Compound; Space group; System; Functional; Remark; Highest zone-center phonon frequency [cm⁻¹]; experiment
MgSiO3; Cm; -; MACE-MPA-0 (machine-learned potential); without LO-TO splitting; 985; MgSiO3 (R-3): highest zone-centre phonon 802 cm⁻¹ (powder, 293 K, Raman spectroscopy)
BC2N; Pmm2; +1.5% uniaxial deformation along [010]; PBE; without LO-TO splitting; 1216; -
HfGeSi2O8; Pmmm; -; PET-OMat-S (machine-learned potential); without LO-TO splitting; 916; -
InCuSc2O4; P-6m2; -; PBE; without LO-TO splitting; 683; -
MgRuO3; C2/c; -; MACE-MPA-0 (machine-learned potential); without LO-TO splitting; 604; -
ZrMoN2; P-6m2; -; PBEsol; without LO-TO splitting; 577; -
B20 iron monosilicide; -; -; SevenNet-l3i5 (machine-learned potential); without LO-TO splitting; 385; highest zone-centre phonon 436 cm⁻¹ (cubic B20, Raman scattering)
ScInO3; R-3c; -; PBE; without LO-TO splitting; 616; -
SnZn2S3; P3m1; -; MACE-MPA-0 (machine-learned potential); without LO-TO splitting; 312; -
Mg2SnCdS4; P4/mmm; -; MACE-MPA-0 (machine-learned potential); without LO-TO splitting; 299; -
B2 nickel monoaluminide; -; -1% uniaxial deformation along [111]; EAM (force field); without LO-TO splitting; 337; -
CdI2-type tin(IV) selenide; -; biaxially strained by +2% in the (0001) plane; MACE-MPA-0+D3(BJ) (machine-learned potential); without LO-TO splitting; 204; -
KSnH3; Pm-3m; -; PET-OMat-S (machine-learned potential); without LO-TO splitting; 530; -
WMoS2Se2; P-6m2; biaxially strained by +1.5% in the (0001) plane; PBE+D3(BJ); without LO-TO splitting; 447; -
thortveitite-type magnesium pyroarsenate; -; biaxially strained by -3% in the (010) plane; PBE; without LO-TO splitting; 966; unstrained Mg2As2O7 (C2/m): highest zone-centre phonon 1006 cm⁻¹ (powder, highest infrared absorption maximum)
WTi2VO8; Pm; -; PET-OMat-S (machine-learned potential); without LO-TO splitting; 798; -
Ti2MnFe; P4/mmm; (001) biaxial strain, ε_∥ = +2.25%, ε_⊥ = 0; CHGNet 0.3.0 (machine-learned potential); without LO-TO splitting; 181; -
YScN2; P4/mmm; -; LDA; without LO-TO splitting; 542; -
LiO; P42/mmc; on the lattice of AgO; PBEsol; without LO-TO splitting; 314; unstrained LiO (P63/mmc): highest zone-centre phonon 790 cm⁻¹ (powder, Raman)
CdI2-type magnesium iodide; -; biaxially strained by -1.6% in the (0001) plane; optB88-vdW; without LO-TO splitting; 271; -
TaW2; Fmmm; biaxially strained by +2.4% in the (001) plane; MACE-MPA-0 (machine-learned potential); without LO-TO splitting; 178; -
Ni2RuGe; Fm-3m; -; PET-OMat-S (machine-learned potential); without LO-TO splitting; 197; -
Co2NiSi6; I4/mmm; -1% uniaxial deformation along [100]; PBE; without LO-TO splitting; 395; -
Y2AlN3; P-3m1; at 3 GPa; SevenNet-l3i5 (machine-learned potential); without LO-TO splitting; 637; -